First-principles data

PET-MAD-S 1.6 (machine-learned potential) predicts that YZrPSe in #160 has a lowest zone-center optical phonon frequency (negative if imaginary) of 144.9 cm^-1. HSE06 gives MgCuZnCdSe4 in #82 a calculated bandgap energy of 0.00 eV. RPA@r2SCAN gives Sr2PtH4 in #139 a ΔEf of -0.66 eV atom⁻¹. HSE06 gives Na2MgZrTe4 in P2/m a calculated bandgap energy of 0.74 eV. AFQMC gives SrZnBiH in #156 a cohesion energy of 2.583 eV atom⁻¹. r2SCAN+D3(BJ) gives NbS2 in #12 an atomic volume of 19.3 Å^3/atom. r2SCAN gives SrCaO2 in R-3m a reciprocal of the direction-averaged inverse hole effective mass of 0.890 m0. HSE06 predicts that WZrTa2Ge2 in #107 has a ΔEf of -0.28 eV atom⁻¹. PBEsol+DMFT predicts that BaCaMo4O8 in #38 (+2.4% uniaxial strain along [001]) has a largest screened d-shell local moment in the paramagnetic phase of 0.791 μB, a largest instantaneous d-electron local moment of 1.738 μB and a mass enhancement factor of 2.960. PBEsol predicts that Rh4Cu in I4/m has a θD^el of 466.1 K. r2SCAN gives Zn2SnSiP4 in #82 a ΔEf of -0.33 eV atom⁻¹. r2SCAN predicts that HfTaAu in #129 has a theoretical density of 16.34 g/cm^3, a mean nearest-neighbour distance of 2.837 Å, an a of 3.464 Å, a cell length c of 9.427 Å and an average of the 14 shortest interatomic distances from the Au site of 3.088 Å. PBEsol gives fluorite-type PtAl2 in Fm-3m (+2.4% uniaxial strain along [111]) a lowest zone-center optical phonon frequency (negative if imaginary) of 228.0 cm^-1. r2SCAN gives NaRhTe2 in #166 (remark: without LO-TO splitting) a highest optical phonon frequency at Γ of 198 cm^-1. Measurements on Na3Sb (P63/mmc) find a volume of 29.48 Å³/atom (diffraction). HSE06 predicts that cubic Na3Sb has an atomic volume of 26.2 Å^3/atom. HSE06 gives In6Al2Sb5As3 in #8 a ΔEf of -0.29 eV atom⁻¹. PBEsol predicts that Cd3Hg2Zn3S8 in #156 has a θD^el of 230.2 K. vdW-DF2 gives SrAuZn3 in #107 an atomic volume of 23.8 Å^3/atom. HSE06 gives NbMoSi2C4 in #156 (at 4 GPa) (remark: without LO-TO splitting) a highest optical phonon frequency at Γ of 799 cm^-1. vdW-DF-C09 predicts that TiRhZn in #15 has a calculated bandgap energy of 0.00 eV. PET-OMAD-S (machine-learned potential) predicts that ZrCu2In in #225 (at 8 GPa) has a B0 of 157 GPa. SevenNet-l3i5 (machine-learned potential) gives Ba2AlInO5 in #42 a ΔEf of -2.39 eV atom⁻¹. LDA gives Hf3Rh in Fm-3m an atomic volume of 17.9 Å^3/atom. r2SCAN gives La2NiZn in Amm2 a ΔEf of -0.26 eV atom⁻¹. vdW-DF-cx gives Ca2PdZn2 in #71 a DOS within ~0.2 eV of EF of 0.567 states/eV per atom. Measurements on EuC2 (C2/c) find a saturation moment per atom of 2.233 μB (ceramic, 2.5 K, vibrating sample magnetometry up to 14 T). PBEsol+SOC predicts that EuC2 in #139 has a magnetization M of 2.22 μB/atom. HSE06+BSE gives KNa2CuO2 in #139 an Eb (lowest direct exciton) of 1.810 eV and a first bright exciton energy EX of 2.881 eV. MS-PBEl gives ordered Ba0.5Sr0.5 in #221 a DOS within ~0.2 eV of EF of 1.607 states/eV per atom and an avg. Fermi velocity vF of 2.419 10⁵ m/s. r2SCAN predicts that Ta6O in #12 (-1.2% biaxial strain in the (001) plane) (remark: without LO-TO splitting) has a highest optical phonon frequency at Γ of 650 cm^-1. r2SCAN gives Ca2H3Br in #164 a static dielectric constant ε0 of 13.4. PBEsol predicts that AgAu in P4/nmm (on the lattice of AgIn) (remark: doubtful) has an avg. Fermi velocity vF of 10.69 10⁵ m/s. G0W0+BSE gives Rb4HCl3 in #221 an Eb (lowest direct exciton) of 1.431 eV, a first bright exciton energy EX of 5.164 eV and a n at 589 nm including e–h interaction of 1.626.